Simulation summary

We ran PBEsol on wurtzite InSb in P63mc (+1.5% uniaxial strain along [1-100], other dimensions held) and found that its strain-induced change in total energy is 1.632 meV/atom and its uniaxial normal stress (compression negative) is 1.031 GPa.
We ran LDA on CuPt-ordered InP<sub>0.5</sub>As<sub>0.5</sub> in R3m, No. 160 (+1% uniaxial strain along [0001]) (remark: without LO-TO splitting) and found that its ω<sub>max</sub>(Γ) is 307 cm-1.
When cubic strontium tin oxide in Pm-3m, No. 221 is calculated with PBE (remark: without LO-TO splitting), the ω<sub>max</sub>(Γ) is 653 cm-1.
We ran revPBE on the Mn-Co compound MnCo<sub>3</sub> in P4/mmm, No. 123 (-1% biaxial strain in the (001) plane) and found that its magnetic moment is 2.2 Bohr magnetons per atom. Experiment gives unstrained Co0.75Mn0.25 (alloy, Fm-3m) a saturation moment per atom of 0.5 μB (magnetisation).
When the tungsten hafnium oxide WHf<sub>3</sub>O<sub>8</sub> in C2/m, No. 12 is calculated with r2SCAN, the theoretical density is 9.636 g/cc, the mean nearest-neighbor separation is 2.041 angstrom, the cell length a is 9.640 angstrom, the b-axis length is 6.337 angstrom, the unit-cell edge length c is 4.780 angstrom and the β angle of the conventional unit cell is 90.73 deg.
We ran PBE on O<sub>7</sub>ScSi<sub>2</sub>Y in C2, No. 5 (+0.75% biaxial strain in the (001) plane) and found that its average volume per atom is 13 Å³ per atom.
When BiSbY<sub>2</sub> in R-3m, No. 166 is calculated with PBE (remark: doubtful: it includes the strain energy of another functional's geometry), the formation energy is -1.1 eV per atom.
We ran PBE on Ba3CdTa2O9 in P-3m1 (+0.75% biaxial strain in the (0001) plane) and found that its average volume per atom is 15 Å³ per atom.
We ran vdW-DF on the Mn-Pt-Ni compound MnPtNi<sub>2</sub> in R-3m, No. 166 (remark: not the ground state) and found that its density of states within about 0.2 eV of the Fermi energy is 1.126 states/eV per atom, its mean magnitude of the group velocity on the Fermi surface is 2.804 10⁵ m/s, its spin polarisation near the Fermi level is -41.24 % and its maximum local spin moment is 3.374 μ_B.
When zinc-blende cadmium(II) telluride in F-43m, No. 216 is calculated with PBE+D3(BJ), the harmonic average of the effective mass of holes over crystal directions is 0.147 m0. Experimentally, it has a hole mass of 0.63 m_e.
We ran PET-OMAD-S (machine-learned potential) on indium monoiodide (InI) in Fm-3m, No. 225 and found that its formation energy is -0.5 eV per atom. In the lab, InI (Cmcm) shows a formation enthalpy of -116.3 kJ/mol, or -0.6027 eV/atom (298 K).
We ran PBEsol on zinc monosulfide (ZnS) in P6<sub>3</sub>mc, No. 186 (+1.5% uniaxial strain along [0001]) and found that its strain-induced change in total energy is 1.451 meV/atom and its uniaxial normal stress (compression negative) is 1.813 GPa.
When a 2D sheet of ordered In<sub>0.5</sub>Ga<sub>0.5</sub>Se (-1.5% biaxial strain in its plane) is calculated with MACE-MPA-0 (machine-learned potential), the strain-induced change in total energy is 3.877 meV/atom and the mean in-plane 2D stress (positive = tensile) is -1.265 N/m.
We ran PBEsol on lithium manganese(II) phosphate (LiMnPO<sub>4</sub>) in I-4, No. 82 and found that its theoretical density is 2.999 g/cc, its mean nearest-neighbor separation is 1.684 angstrom, its cell length a is 4.829 angstrom, its unit-cell edge length c is 7.448 angstrom and its Mn-site bond length averaged over the 4 nearest neighbours is 2.038 angstrom. As measured, LiMnPO4 (lithiophilite, olivine type, Pnma) has a density of 3.44 g/cm³ (calculated from X-ray cell).
When CuIInP in I2<sub>1</sub>2<sub>1</sub>2<sub>1</sub>, No. 24 (+4.5% shear strain between [010] and [001]) is calculated with revPBE (remark: doubtful: the differences between the cells may be largely numerical noise or rounding), the m<sub>e</sub>* is 0.07 m0.
When the barium copper molybdenum selenide Ba<sub>2</sub>CuMoSe<sub>6</sub> in I4/m, No. 87 is calculated with PET-OMat-S (machine-learned potential), the C<sub>44</sub> is 7.68 GPa, the polycrystalline Poisson's ratio ν (Hill average) is 0.342, the polycrystalline longitudinal sound velocity is 3.409 km s⁻¹, the isotropic aggregate V<sub>S</sub> is 1.673 km s⁻¹ and the elastic-constant Debye temperature T<sub>D</sub> is 187.2 K.